First-principles data

At the DFT-PBEsol level, Al2Mn2La2C (C2/m, #12) shows an average DOS within approximately ±0.2 eV of the Fermi level of 0.900 states/eV per atom, a spin polarization ratio near the Fermi energy of -42.91 % and a largest atomic spin magnetic moment of 1.665 μ_B. According to DFT-PBEsol, ordered Hf0.5Ti2.5C2 (P3m1, #156) (under 4 GPa pressure) has an average DOS within approximately ±0.2 eV of the Fermi level of 0.308 states/eV per atom. According to DFT-HSE06, Ir7Mn (I4/mmm, #139) has a calculated E_gap of 0.00 eV. According to DFT-PBEsol, Pd6NiBi (P4/mmm) (-2% uniaxial strain along [001]) has a magnetic moment of 0.14 μB/atom. According to SG4, Hf2V2C3 (R3m, #160) has a calculated E_gap of 0.00 eV. At the rMS-RPBEl level, NiCaSb2 (P4/nmm, #129) shows an average DOS within approximately ±0.2 eV of the Fermi level of 0.472 states/eV per atom. At the DFT-PBEsol level, Ga2Pd3 (P-3m1, #164) (at the lattice parameters of Au3Ga2) shows a calculated E_gap of 0.00 eV. According to AM05, MgLa2C2 (I4/mmm) (remark: doubtful: it includes the strain energy of another functional's geometry) has a formation energy per atom of 0.20 eV/atom. According to DFT-r2SCAN, Bi2UO6 (P-3m1, #164) (+1% (0001) biaxial strain) (remark: without LO-TO splitting) has a highest Γ-point phonon frequency of 644 cm^-1. According to rev-vdW-DF2, MoSTe (P63mc) has a volume per atom of 21.1 Å3/atom. According to DFT-r2SCAN, MgGaSiN3 (Cc) (-1% biaxial strain in the (001) plane) (remark: doubtful) has an orientationally averaged effective hole mass (harmonic average) of 1.289 m0. According to r²SCANh, ordered In0.6Al0.3Ga0.1P (Pm, #6) (-4.5% (100) biaxial strain, out-of-plane dimension fixed) has a calculated Eg^dir of 1.918 eV. According to PET-OMat-S (machine-learned potential), GaV3C (Pm-3m, #221) has a volume per atom of 12.6 Å3/atom. At the SCAN level, CsCl-type InSe shows an average DOS within approximately ±0.2 eV of the Fermi level of 0.328 states/eV per atom and a Fermi velocity averaged over the Fermi surface of 8.744 10⁵ m/s. At the HSE06+D3 level, SnTiZrS6 (R3, #146) shows a calculated E_gap of 1.27 eV. At the DFT-PBEsol level, CaAg2GeO4 (I222) (on the lattice of SrAg2GeO4) shows a reflectivity at 589 nm of 17.68 %, an index of refraction n for 589 nm light of 2.404, a 589 nm extinction coefficient of 0.306, an index of refraction n for 193 nm light of 1.822 and a 193 nm extinction coefficient of 0.979. At the HSE06+D3(BJ) level, C18H10F2N2S4 (P-1, #2) (remark: doubtful: it includes the strain energy of another functional's geometry) shows a formation energy per atom of -0.07 eV/atom. At the vdW-DF-C09 level, AuAg3LaSi2 (Amm2, #38) (remark: doubtful: it includes the strain energy of another functional's geometry) shows a formation energy per atom of -0.40 eV/atom. At the DFT-r2SCAN level, Cr2LaSi2 (I4/mmm, #139) (+0.8% [110] uniaxial strain) shows a magnetic moment of 0.00 μB/atom. According to PET-OMat-S (machine-learned potential), Ni2CoMo2Si4 (P3m1, #156) has a formation energy per atom of -0.09 eV/atom. In experiments on CuUP2 (I4/mmm), the net moment is 0.245 μB/atom (by magnetic measurements, on a single crystal). According to OFR2, CuUP2 (I4/mmm, #139) has a magnetic moment of 0.44 μB/atom. According to DFT-r2SCAN, Co3WTa (Cc, #9) has an average DOS within approximately ±0.2 eV of the Fermi level of 0.716 states/eV per atom. According to HISS, Co2MgAsP (Cm, #8) has a calculated E_gap of 0.00 eV. At the MS-PBEl level, VWZn (P3m1) shows a volume per atom of 14.3 Å3/atom.